First-principles data

Calculations on CdI2-type Br2Co with rev-vdW-DF2 yield a lattice constant a of 3.681 Å, a c lattice constant of 6.063 Å, a calculated density of 5.106 g/cm^3 and an average nearest-neighbor distance of 2.565 Å. Measurements on it find a = 3.728 Å (CdI2 type) and a density of 4.91 g/cm³ (hexagonal, 298 K).
With PBE, we obtain for InTe (Fm-3m) a lattice constant a of 6.264 Å, a calculated density of 6.551 g/cm^3, an average nearest-neighbor distance of 3.132 Å and a minimum pair distance r_min around In sites of 3.132 Å. Experiment gives InTe (Fm-3m) a = 6.16 Å (diffraction). Experiment gives InTe (I4/mcm) a density of 6.29 g/cm³ (298 K).
With PBE, we obtain for GeSnTe2 (No. 6) (+3% (001) biaxial strain) a lattice constant a of 4.666 Å, a b-axis length of 4.495 Å, a c lattice constant of 6.301 Å, a calculated density of 5.623 g/cm^3, an average nearest-neighbor distance of 2.908 Å and a distance from germanium to the closest atom in its first coordination shell of 2.834 Å.
With PBEsol, we obtain for high quartz (O2Si) ([1-100] axis strained uniaxially by -0.75%) a lattice constant a of 5.059 Å, a c lattice constant of 5.588 Å, a calculated density of 2.407 g/cm^3, an average nearest-neighbor distance of 1.616 Å, a distance from silicon to the closest atom in its first coordination shell of 1.616 Å and a maximum first-shell Si–neighbour separation r_max of 1.617 Å. Experimentally, unstrained O2Si (β-quartz, P6222) has a density of 2533 kg/m³ (high-temperature phase). Experimentally, unstrained O2Si (β-quartz, P6422) has a = 5, c = 5.46 Å.
Calculations on BiBr3 (No. 182) (-1.5% (0001) biaxial strain) with r2SCAN+D3(BJ) yield a lattice constant a of 6.825 Å, a c lattice constant of 6.562 Å, a calculated density of 5.629 g/cm^3, an average nearest-neighbor distance of 2.863 Å, a distance from bismuth to the closest atom in its first coordination shell of 2.863 Å and a maximum first-shell Bi–neighbour separation r_max of 2.863 Å. Measurements on unstrained BiBr3 (P21/c) find a density of 5720 kg/m³ (298 K).
Calculations on As3Ga2In4P3 (No. 8) (-1.5% (001) biaxial strain) with LDA yield a lattice constant a of 17.61 Å, a b-axis length of 4.027 Å, a c lattice constant of 8.261 Å, a calculated density of 5.331 g/cm^3, an average nearest-neighbor distance of 2.452 Å and a distance from arsenic to the closest atom in its first coordination shell of 2.426 Å.
Calculations on Al3NiPt (No. 156) ([1-100] axis strained uniaxially by +1.6%) with PBE yield a lattice constant a of 4.189 Å, a c lattice constant of 5.074 Å, a calculated density of 7.288 g/cm^3, an average nearest-neighbor distance of 2.486 Å, a distance from aluminum to the closest atom in its first coordination shell of 2.459 Å and a maximum first-shell Al–neighbour separation r_max of 3.126 Å.
Calculations on In3Ga3Al2As8 (P3m1) (+1.2% biaxial strain in the (0001) plane) with PBE yield a lattice constant a of 4.219 Å, a c lattice constant of 27.37 Å, a calculated density of 4.750 g/cm^3, an average nearest-neighbor distance of 2.542 Å, a distance from gallium to the closest atom in its first coordination shell of 2.507 Å and a maximum first-shell Ga–neighbour separation r_max of 2.564 Å.
With PBEsol, we obtain for MoPt (No. 187) (-3% (0001) biaxial strain) a lattice constant a of 2.696 Å, a c lattice constant of 4.585 Å, a calculated density of 16.75 g/cm^3, an average nearest-neighbor distance of 2.696 Å, a distance from platinum to the closest atom in its first coordination shell of 2.696 Å and a maximum first-shell Pt–neighbour separation r_max of 2.771 Å. When unstrained MoPt (phase not stated) is measured, the density is 15.7 g/cm³ (approximate).
Calculations on Ta2NbWRu4 (P4mm) (at 8 GPa) with r²SCAN yield a lattice constant a of 2.965 Å, a c lattice constant of 13.83 Å, a calculated density of 14.24 g/cm^3, an average nearest-neighbor distance of 2.679 Å, a distance from tungsten to the closest atom in its first coordination shell of 2.630 Å and a maximum first-shell W–neighbour separation r_max of 2.965 Å.
With PBEsol, we obtain for Co3Fe2Pt (No. 65) a lattice constant a of 4.102 Å, a b-axis length of 12.16 Å, a c lattice constant of 2.808 Å, a calculated density of 11.47 g/cm^3 and an average nearest-neighbor distance of 2.410 Å.
With PBEsol, we obtain for HfNb3Si4 (Pmmm) (at 12 GPa) a lattice constant a of 3.536 Å, a b-axis length of 4.491 Å, a c lattice constant of 7.456 Å, a calculated density of 7.988 g/cm^3, an average nearest-neighbor distance of 2.561 Å and a distance from silicon to the closest atom in its first coordination shell of 2.546 Å.
With PBE, we obtain for MoN2Zr (No. 166) (+1.5% (10-10) biaxial strain) a lattice constant a of 3.171 Å, a c lattice constant of 15.26 Å, a calculated density of 7.944 g/cm^3, an average nearest-neighbor distance of 2.227 Å, a distance from zirconium to the closest atom in its first coordination shell of 2.235 Å and a maximum first-shell Zr–neighbour separation r_max of 2.255 Å.
Calculations on O2Rb2Sn (No. 19) (-0.5% (001) biaxial strain) with PBE yield a lattice constant a of 5.866 Å, a b-axis length of 7.609 Å, a c lattice constant of 11.50 Å, a calculated density of 4.163 g/cm^3, an average nearest-neighbor distance of 2.377 Å and a distance from tin to the closest atom in its first coordination shell of 2.029 Å. Experiment gives O2Rb2Sn (P212121) a = 5.761, b = 7.493, c = 11.167 Å (diffraction, on the paper's own axes).
Calculations on AsIn2P (No. 160) with PBE yield a lattice constant a of 4.294 Å, a c lattice constant of 21.05 Å, a calculated density of 4.973 g/cm^3, an average nearest-neighbor distance of 2.608 Å, a distance from indium to the closest atom in its first coordination shell of 2.584 Å and a maximum first-shell In–neighbour separation r_max of 2.675 Å.
Calculations on chalcopyrite As2GeZn ([001] axis strained uniaxially by +1%) with PBE yield a lattice constant a of 5.738 Å, a c lattice constant of 11.48 Å, a calculated density of 5.059 g/cm^3, an average nearest-neighbor distance of 2.485 Å, a distance from arsenic to the closest atom in its first coordination shell of 2.484 Å and a maximum first-shell As–neighbour separation r_max of 2.485 Å. In experiments on unstrained As2GeZn (I-42d), a = 5.671, c = 11.153 Å (experimental value quoted from earlier work) and the density is 5.26 g/cm³ (298 K, pycnometry).
With PBEsol, we obtain for PbRuS4 (No. 65) a lattice constant a of 8.162 Å, a b-axis length of 8.215 Å, a c lattice constant of 3.847 Å, a calculated density of 5.620 g/cm^3 and an average nearest-neighbor distance of 2.386 Å.
With r²SCAN, we obtain for B2 AlIr (No. 221) a lattice constant a of 2.994 Å, a calculated density of 13.56 g/cm^3 and an average nearest-neighbor distance of 2.593 Å. When it is measured, a = 2.988 Å (polycrystal, X-ray diffraction) and the density is 13.709 g/cm³ (X-ray).
Calculations on GePt4Si3 (No. 6) (+1% (001) biaxial strain) with PBE yield a lattice constant a of 5.766 Å, a b-axis length of 3.688 Å, a c lattice constant of 5.990 Å, a calculated density of 12.22 g/cm^3, an average nearest-neighbor distance of 2.449 Å and a distance from platinum to the closest atom in its first coordination shell of 2.422 Å.
With PBE+U, we obtain for K3Mn2F9 (P1) a lattice constant a of 6.027 Å, a b-axis length of 6.035 Å and a c lattice constant of 14.78 Å.
Calculations on CaMgSi (No. 62) (-2.25% (001) biaxial strain) with PBEsol yield a lattice constant a of 7.224 Å, a b-axis length of 4.307 Å, a c lattice constant of 8.350 Å, a calculated density of 2.364 g/cm^3, an average nearest-neighbor distance of 2.814 Å and a distance from calcium to the closest atom in its first coordination shell of 3.038 Å. Experimentally, CaMgSi (Pnma) has a = 7.475, b = 4.427, c = 8.315 Å (296 K, diffraction, on the paper's own axes).
Calculations on Cu (No. 225) (under 9 GPa pressure) with PBEsol yield a lattice constant a of 3.509 Å, a calculated density of 9.766 g/cm^3, an average nearest-neighbor distance of 2.482 Å, a distance from copper to the closest atom in its first coordination shell of 2.482 Å, a maximum first-shell Cu–neighbour separation r_max of 2.482 Å and a dilatation ΔV/V of -4.696 %. Experiment gives Cu (cubic, Fm-3m) at ambient pressure a density of 8.96 g/cm³ (298 K). Experiment gives Cu (fcc, Fm-3m) at ambient pressure a = 3.61 Å (298 K).
With PBE, we obtain for MnPdPtNi (Pmmm) (at 16 GPa) a lattice constant a of 3.616 Å, a b-axis length of 3.763 Å, a c lattice constant of 3.790 Å, a calculated density of 13.37 g/cm^3, an average nearest-neighbor distance of 2.609 Å and a distance from platinum to the closest atom in its first coordination shell of 2.609 Å.
With PBE, we obtain for Mg2S4SeZn3 (No. 160) a lattice constant a of 3.955 Å, a c lattice constant of 48.70 Å, a calculated density of 3.413 g/cm^3, an average nearest-neighbor distance of 2.401 Å, a distance from sulfur to the closest atom in its first coordination shell of 2.357 Å and a maximum first-shell S–neighbour separation r_max of 2.470 Å.
With PBEsol, we obtain for double perovskite Ba2CaO6Te a lattice constant a of 8.397 Å, a calculated density of 6.040 g/cm^3, an average nearest-neighbor distance of 2.178 Å, a distance from calcium to the closest atom in its first coordination shell of 2.259 Å and a maximum first-shell Ca–neighbour separation r_max of 2.259 Å. Measurements on it find a = 8.354 Å (cubic double perovskite (elpasolite type), single crystal, 293 K, single-crystal X-ray diffraction) and a density of 6.04 g/cm³ (perovskite-type, X-ray density).
Calculations on AlAsINa (No. 69) (-0.5% (010) biaxial strain) with PBE yield a lattice constant a of 6.877 Å, a b-axis length of 11.11 Å, a c lattice constant of 11.66 Å, a calculated density of 3.754 g/cm^3, an average nearest-neighbor distance of 2.768 Å and a distance from sodium to the closest atom in its first coordination shell of 3.385 Å.
Calculations on INdO (No. 129) (under 4 GPa pressure) with PBE+D3(BJ) yield a lattice constant a of 4.014 Å, a c lattice constant of 8.097 Å, a calculated density of 7.308 g/cm^3, an average nearest-neighbor distance of 2.643 Å, a distance from oxygen to the closest atom in its first coordination shell of 2.307 Å and a maximum first-shell O–neighbour separation r_max of 2.307 Å. In the lab, INdO (PbFCl type, P4/nmm) at ambient pressure shows a = 4.056, c = 9.183 Å.
With PBEsol, we obtain for BaEuNi4P4 (C2/m) (+2.4% biaxial strain in the (100) plane) a lattice constant a of 11.27 Å, a b-axis length of 3.955 Å, a c lattice constant of 7.932 Å, a calculated density of 6.498 g/cm^3, an average nearest-neighbor distance of 2.413 Å and a distance from phosphorus to the closest atom in its first coordination shell of 2.202 Å.
With r2SCAN+D3(BJ), we obtain for CuO5Se2 (No. 15) (-1.5% (010) biaxial strain) (remark: not the ground state) a lattice constant a of 12.07 Å, a b-axis length of 4.970 Å, a c lattice constant of 7.677 Å, a calculated density of 4.702 g/cm^3, an average nearest-neighbor distance of 1.733 Å and a distance from selenium to the closest atom in its first coordination shell of 1.677 Å. In the lab, CuO5Se2 (monoclinic, C2/c) shows a = 12.3 Å (single crystal, 6 K, single-crystal neutron diffraction, on the paper's own axes).
Calculations on romarchite (OSn) (-1% (001) biaxial strain) with rVV10 yield a lattice constant a of 3.851 Å, a c lattice constant of 4.996 Å, a calculated density of 6.037 g/cm^3, an average nearest-neighbor distance of 2.257 Å, a distance from oxygen to the closest atom in its first coordination shell of 2.257 Å and a maximum first-shell O–neighbour separation r_max of 2.257 Å. Measurements on unstrained OSn (litharge type (B10), P4/nmm) find a = 3.796 Å. Measurements on unstrained OSn (tetragonal, P4/nmm) find a density of 6.45 g/cm³ (298 K).
With PBEsol, we obtain for PbS2Sn (No. 8) (-4.5% (010) biaxial strain) a lattice constant a of 20.42 Å, a b-axis length of 4.275 Å, a c lattice constant of 6.813 Å, a calculated density of 6.929 g/cm^3, an average nearest-neighbor distance of 2.763 Å and a distance from tin to the closest atom in its first coordination shell of 2.727 Å. Measurements on unstrained PbS2Sn (teallite, Pnma) find a density of 6.36 g/cm³ (measured specific gravity).
With PBE, we obtain for GaGeLa (No. 187) a lattice constant a of 4.361 Å, a c lattice constant of 4.326 Å, a calculated density of 6.557 g/cm^3 and an average nearest-neighbor distance of 2.785 Å.